Computed values

* Pd₂SeTe (P6̄m2): PET-OMAD-S (machine-learned potential) lowest zone-center optical phonon frequency (negative if imaginary) 84.44 cm-1
* romarchite (tin monoxide): DFT (LDA) volume 16.3 Å³ per atom [measured: volume 18.13 Å³/atom (296 K, diffraction)]
* Pb₂GeSi (C2/m): PET-OMat-S (machine-learned potential) bulk modulus K 28 GPa
* Nb₃VO₈ (P2/m), -4.5% (001) biaxial strain: DFT-PBE calculated band-gap energy 0.00 eV
* gallium(II) sulfide (GaS) (P6₃/mmc), starting prototype: NiAs: LDA (VWN) electronic density of states near the Fermi level (within about 0.2 eV) 0.298 states/eV per atom, mean Fermi velocity ⟨vF⟩ 7.568 10⁵ m/s
* BaSrZr2O6 (Fm-3m): DFT-PBEsol (remark: without LO-TO splitting) ω_max(Γ) 820 cm-1
* aluminum chloride (AlCl₃), two-dimensional structure, strained +1% along both in-plane axes: DFT-PBE electron affinity 2.60 eV
* half-Heusler NiMnSb (F-43m): DFT-PBE lowest zone-center optical phonon frequency (negative if imaginary) 174.2 cm-1
* SnSiC₂ (I4̄2d): GW (G0W0@PBE) calculated lowest direct band-gap energy E_dir 1.886 eV
* NaYGe₂O₆ (P4/mmm): DFT-PBEsol harmonic mean of the directional hole effective masses 1.797 m_0
* WMoTe₄ (P6̄m2), +1.5% (0001) biaxial strain: rev-vdW-DF2 (remark: doubtful) me* 0.79 m_0
* B20 MnSi (P213), +0.5% biaxial strain in the (001) plane: DFT (LDA) electronic density of states near the Fermi level (within about 0.2 eV) 0.857 states/eV per atom, spin polarization near the Fermi level -23.03 %, maximum spin magnetic moment on a single atom 0.821 μ_B [measured: unstrained MnSi (B20, P213): ordered moment 0.4 μB (for Mn, approximate, helical ordered state)]
* HfTaC₂ (C2/m), P4/mmm ordered phase: DFT-r2SCAN calculated band-gap energy 0.00 eV
* LaTl₂ (P6₃/mmc): DFT-PBEsol volume 28.5 Å³ per atom
* Na₄H₃F (P4/mmm), +1.5% [110]/[001] shear strain: PBEsol0 calculated lowest direct band-gap energy E_dir 6.532 eV
* AuSbW₂O₈ (P2): MACE-MPA-0 (machine-learned potential) lowest zone-center optical phonon frequency (negative if imaginary) -110.4 cm-1
* TiTaC₂ (R3̄m): rSCAN volume 10.6 Å³ per atom
* Ba₂ZrPbO₆ (Fm3̄m), +2% (111) biaxial strain: TPSS volume 15.9 Å³ per atom
* SnGe₃Si₂N₈ (Pm), +1% (001) biaxial strain: HSE06@PBE calculated band-gap energy 3.54 eV
* PbHfH6 (R-3m): DFT-r2SCAN calculated band-gap energy 0.00 eV
* B-α cesium tin iodide, uniaxially strained by -0.8% along [001]: DFT-PBEsol volume 46.4 Å³ per atom [measured: unstrained CsSnI3 (Pnma): volume 43.59 Å³/atom (300 K, diffraction)]
* Heusler LiAg₂In: PET-MAD-S 1.6 (machine-learned potential) formation energy -0.21 eV atom⁻¹
* Hf₃Si₃N₈ (P31c): PET-OMAD-S (machine-learned potential) C44 34.04 GPa, Hill-averaged Poisson ratio 0.390, isotropic aggregate VP 5.699 km/s, polycrystalline transverse sound velocity 2.417 km/s, Debye temperature derived from elastic moduli 343.6 K
* C1b MnAuSb: DFT-r2SCAN (remark: not the ground state) volume 22.1 Å³ per atom [measured: volume 21.58 Å³/atom (diffraction)]